formula & symmetry & system & functional & remark & result & experiment \\
\hline
AuGaSe2 & I-42m & - & SevenNet-l3i5 (machine-learned potential) & - & bulk modulus K 20 GPa & - \\
InWTi2 & P4/mmm, #123 & +2% uniaxial strain along [110] & PBEsol & - & average volume per atom 17.1 Å³/atom & - \\
wurtzite cadmium telluride & - & +3% biaxial strain in the (11-20) plane & r2SCANh+SOC & - & calculated VBM–CBM gap 1.20 eV & CdTe (P63mc): band gap 1.47 eV (film, UV-Vis absorption) \\
FeVO3 & R3, #146 & - & r²SCAN & doubtful & formation energy from the elements -2.15 eV per atom & - \\
Al3Ni2Rh & P4/mmm, #123 & - & PBEsol & - & frequency of the lowest Γ-point optical mode (negative values denote imaginary frequencies) 129.4 cm⁻¹; ab-plane electron-phonon resistivity at 300 K 8.342 micro-ohm cm; 300 K lattice-scattering resistivity along c 8.441 micro-ohm cm; electron-phonon coupling constant λ 0.255; electron mean free path at 300 K 17.41 nm & - \\
Ga2Mg6N & Fm-3m, #225 & - & WC & - & average volume per atom 17.9 Å³/atom & - \\
Pd2Fe2Cr & I4/mmm, #139 & at 4.5 GPa & r²SCAN & doubtful; without LO-TO splitting & highest phonon wavenumber at q = 0 (without LO–TO splitting) 265 cm⁻¹ & - \\
Zn4CdMgSe2Te4 & C222, #21 & +3.6% shear strain between [100] and [010] & PBEsol & doubtful & average high-frequency dielectric constant 8.050; orientationally averaged refractive index in the long-wavelength limit 2.837 & - \\